DFT results

Calculations on tetragonal Al2SbP in I-42d with the RPA on formation and cohesion (on r2SCAN's orbitals) yield a cohesive energy E_coh from ACFDT-RPA of 3.66 eV/atom and a compound formation energy from RPA total energies of -0.53 eV/atom.
Calculations on monoclinic Mg4Mo2O9 (magnesium molybdenum oxide) in C2/c with r2SCAN+U yield a maximum local magnetic moment of 0.49 μ_B, a saturation magnetisation μ_0M_s of 0.15 T and an energetic preference for ferromagnetism over the lowest-lying alternative ordering of 1 meV per magnetic atom.
With DFT (LDA), we obtain for MgGeP2 in I-42d a magnetization M of 0.00 μB/atom.
Calculations on In2AlN3 in Cmc21 with derived from G0W0@HSE06 yield a band gap increase from HSE06 to G0W0 of 0.46 eV.
With r2SCAN+rVV10, we obtain for the (210) surface of TiVP in Pnma an E_vac − E_F of 4.28 eV.
Calculations on tetragonal Mg5Te4Se in I4/mmm with diffusion Monte Carlo on cohesion (with LDA's fixed nodes) yield a cohesive energy E_coh from diffusion quantum Monte Carlo of 3.10 eV/atom.
Calculations on wolframite-type MnMoO4 with the RPA on the spins' coupling (on r2SCAN+U's orbitals) yield an E_AFM − E_FM (RPA) of -14 meV per magnetic atom.
With r2SCAN+U+rVV10, we obtain for monoclinic NaMnO2 a volume per atom of 10.6 A^3/atom. In experiments on it, the volume is 10.70 Å³/atom (diffraction).